Simulation summary

Sb2Se2Te in R3m, iron on the antimony site (next to 3 Se and 3 Te), 1 in 14
functional: DFT-HSE06
calculated widest gap near the Fermi level: 0.707 eV
calculated gap between filled and empty levels: 0.707 eV
net spin moment of the cell: 5 μB
largest spin moment on one atom: 3.878 μB

Li2TlBiCl6 in R-3, neutral Tl interstitial, 30-atom cell
functional: DFT-HSE06
calculated widest gap near the Fermi level: 2.141 eV
calculated gap between filled and empty levels: 1.555 eV
net spin moment of the cell: 1 μB
largest spin moment on one atom: 0.385 μB

La3BiO3 in C2/m
functional: DFT-HSE06
calculated widest gap near the Fermi level: 1.101 eV
calculated gap between filled and empty levels: 1.101 eV

w-aluminium nitride, antimony on the aluminum site, 1 in 36
functional: DFT-HSE06
calculated widest gap near the Fermi level: 3.138 eV
calculated gap between filled and empty levels: 3.138 eV
expt.: undoped AlN (wurtzite, P63mc): band gap 6.28 eV (300 K)

silver aluminum disulfide in P3m1, titanium on the silver site, 1 in 9
functional: DFT-HSE06
calculated widest gap near the Fermi level: 1.444 eV
calculated gap between filled and empty levels: 0.664 eV
net spin moment of the cell: 3 μB
largest spin moment on one atom: 1.839 μB
expt.: undoped AgAlS2 (I-42d): band gap 3.13 eV (single crystal, room-temperature gap)

SrAg2SeTe in P3m1, neutral Te-on-Se antisite, 30-atom cell
functional: DFT-HSE06
calculated widest gap near the Fermi level: 1.312 eV
calculated gap between filled and empty levels: 1.312 eV

barium disulfide in C2/c, selenium on the sulfur site, 1 in 16
functional: DFT-r2SCAN
calculated widest gap near the Fermi level: 1.822 eV
calculated gap between filled and empty levels: 1.822 eV
expt.: BaS2 (C2/c): band gap 2.72 eV (nanostructure, diffuse reflectance)

Zr2PbBaO6 in Cm
functional: DFT-HSE06
calculated widest gap near the Fermi level: 4.936 eV
calculated gap between filled and empty levels: 4.936 eV

Zn3MgSi2O8 in Imm2
functional: AK13
calculated widest gap near the Fermi level: 3.751 eV
calculated gap between filled and empty levels: 3.751 eV

Al2GaIn5As8 in Pm
functional: DFT-HSE06
calculated widest gap near the Fermi level: 0.908 eV
calculated gap between filled and empty levels: 0.908 eV

Sc4C3 in I-43d
functional: M06-SX
calculated widest gap near the Fermi level: 1.278 eV
calculated gap between filled and empty levels: 1.278 eV

VMnMgP2O8F2 in P-1
functional: SOGGA
calculated widest gap near the Fermi level: 0.577 eV
calculated gap between filled and empty levels: 0.000 eV

Zn3Cd3Se2Te4 in P3m1, mercury on the cadmium site (site 1 of 3), 1 in 12
functional: DFT-HSE06
calculated widest gap near the Fermi level: 1.061 eV
calculated gap between filled and empty levels: 1.061 eV

CdZn3Se4 in Pmm2, In substituting for Zn (site 2 of 2), 1 in 12
functional: DFT-HSE06
calculated widest gap near the Fermi level: 1.716 eV
calculated gap between filled and empty levels: 0.000 eV
expt.: CdZn3Se4 (alloy, F-43m): band gap 2.46 eV (film, 15 K, photoluminescence)

TaCu3S3Te in R3m, zinc on the copper site, 1 in 12
functional: DFT-HSE06
calculated widest gap near the Fermi level: 2.009 eV
calculated gap between filled and empty levels: 0.000 eV

sodium ferrite in Pc
functional: DFT-HSE06
calculated widest gap near the Fermi level: 4.641 eV
calculated gap between filled and empty levels: 4.641 eV
largest spin moment on one atom: 3.885 μB
expt.: NaFeO2 (β, Pna21): ordered moment 4.2 μB (for Fe, 290 K)